Simulation summary

Crystal; Symmetry; observed; Theory; Mean atomic volume [Å³/atom]
cubic cesium scandium chloride Cs3ScCl6; Fm-3m; volume 34.44 Å³/atom (293 K, diffraction); PET-OMat-S (machine-learned potential); 39